Calculated properties

crystal; symmetry; functional; calculated band gap [eV]; expt.
AgInTe2; I-42d; G0W0 with spin-orbit coupling; 0.8; band gap = 0.96 eV
ordered Ga₀.₅Al₀.₅Sb; P4̄m2; HSE06; 1.1; -
ordered W₀.₇₅Mo₀.₂₅Se₂; P6̄m2; G0W0 with spin-orbit coupling; 1.3; -
chalcopyrite BeSnAs₂; I4̄2d; HSE06; 1.3; -
ordered Mg₁.₅Hg₀.₅Au; P4/mmm; r2SCAN; 0.0; -
Hf6Cu7Zn16; Fm-3m; r2SCAN; 0.0; -
MgTe (magnesium telluride); Fm3̄m; HSE06; 1.1; MgTe (F-43m): band gap = 3.6 eV
BS₂ (boron disulfide); P2₁/c; GW (G₀W₀@r2SCAN); 4.1; -
olivine cobalt(II) orthosilicate; -; r2SCAN; 1.2; -
LiMg3VO5; Cm; r2SCAN+U+rVV10; 1.6; -
K₂ZnSnSe₄; I4̄2m; HSE06; 2.8; -
BiAlTeO6; P312; HSE06; 4.0; -